Q: What does HSE06 give for Ti5S4 (I4/m)?
A: The mean density of states in a window of roughly ±0.2 eV centred on EF is 0.569 states/eV per atom.

Q: What does HSE06 give for tetragonal Bi2SnCd (I-42d)?
A: The mean atomic volume is 38.1 Å3/atom.

Task: estimate the MACE-MPA-0 (machine-learned potential) result for monoclinic PbTiSr2O6 (C2/m).
Answer: B0 138 GPa

Task: estimate the HLE16 result for trigonal Zn5Ca3S7Se (P3m1).
Answer: electron band mass 0.40 mₑ

Task: estimate the r2SCAN+D3(BJ) result for 3R-tungsten disulfide (R3m) (-0.5% strain applied along the [11-20] axis) (remark: without LO-TO splitting).
Answer: top zone-centre optical mode 439 cm⁻¹
Experiment gives WS2 (P63/mmc) a highest zone-centre phonon of 438 cm⁻¹ (at 300 K, by infrared reflectance, on a pressed pellet).

Q: What does HSE06 give for hexagonal Ta3Te4 (P6_3/m)?
A: The mean atomic volume is 25.7 Å3/atom.

Q: What does PBEsol give for rhombohedral Ba2NF (R-3m)?
A: The formation energy from the elements is -1.81 eV per atom.

Q: What does PBEsol give for monoclinic lithium nickel oxide (P2_1/c)?
A: The mean atomic volume is 8.3 Å3/atom.

Q: What does LDA give for triclinic TiBrCl2 (P1)?
A: The mean density of states in a window of roughly ±0.4 eV centred on EF is 0.608 states/eV per atom, the spin polarization ratio near the Fermi energy is 55.08 % and the maximum site-projected spin moment is 0.832 μB.

Task: estimate the r²SCAN result for tetragonal GaCd2LiTe4 (I-42m) (external pressure of 3 GPa).
Answer: lowest optical phonon frequency at Γ (imaginary shown as negative) 36.11 cm⁻¹, mean high-frequency relative permittivity 7.047 and zero-frequency electronic refractive index (directional average) 2.655

Task: estimate the r²SCAN result for rhombohedral Fe3Cd2Si (R-3m).
Answer: formation energy from the elements 0.09 eV per atom

Task: estimate the r²SCAN result for chalcopyrite silver aluminum sulfide (biaxial ε∥ = +1.2%, (001) plane).
Answer: calculated lowest direct band-gap energy E_dir 2.512 eV
Experimentally, unstrained AgAlS2 (I-42d) has a band gap of 3.13 eV (single crystal, room-temperature gap).